Calculated properties

Compound & Space group & System & Method & Result & experiment \\
\hline
NiO & R$\bar{3}$m & - & rigid-ion Morse (force field) & elastic tensor component C$_{44}$ 115.2 GPa; polycrystalline Poisson's ratio ν (Hill average) 0.250; polycrystalline longitudinal sound velocity 7.180 km s⁻¹; shear sound speed (polycrystalline) 4.145 km s⁻¹; elastic Debye temperature θ$_D$ 654.0 K & Poisson's ratio = 0.278 (trigonal, single crystal, 296 K, Hill average from single-crystal constants, ultrasonic pulse), longitudinal speed of sound = 6.58 km/s (trigonal, single crystal, 296 K, Hill average from single-crystal constants, ultrasonic pulse), transverse speed of sound = 3.614 km/s (trigonal, single crystal, 300 K, Hill average from single-crystal constants, ultrasonic pulse), Debye temperature = 571.8 K (trigonal, single crystal, 300 K, from elastic constants, ultrasonic pulse) \\
MnNiB2P2 & Pm & -1.2% biaxial strain in the (010) plane & PBEsol & a-axis length 4.436 Å; b-axis lattice constant 3.043 Å; unit-cell edge length c 4.911 Å; volumetric mass density 5.223 g/cm^3; mean nearest-neighbour (NN) spacing 1.999 Å; min. P–1NN distance 1.936 Å & - \\
AgCuLi$_2$S$_2$ & P$\bar{6}$m2 & at 8 GPa & MACE-MPA-0 (machine-learned potential) & mean atomic volume 14.3 A^3/atom & - \\
N$_2$NbZr & P4/mmm & -3.6% biaxial strain in the (110) plane, other dimensions held & PBEsol & DOS within ~0.2 eV of E$_F$ 0.397 states/eV per atom; mean Fermi speed 8.852 10⁵ m/s & - \\
C$_2$NbW & P4/mmm & - & PET-OMat-S (machine-learned potential) & G$_H$ 162.8 GPa; VRH-averaged elastic modulus E 416.8 GPa; elastic tensor component C$_{11}$ 518.5 GPa; elastic tensor component C$_{12}$ 271.1 GPa; elastic tensor component C$_{13}$ 152.9 GPa; elastic tensor component C$_{33}$ 648.8 GPa & - \\
Ag$_8$S & Immm & - & PBEsol & mean atomic volume 18.4 A^3/atom & - \\
AgF & Pm$\bar{3}$m & - & LDA & mean atomic volume 12.4 A^3/atom & AgF (Fm-3m): volume = 14.89 Å³/atom (diffraction) \\
GeN$_8$Si$_2$Sn$_3$ & C2 & +0.75% biaxial strain in the (001) plane & PBEsol & theoretical minimum vertical band gap 1.177 eV & - \\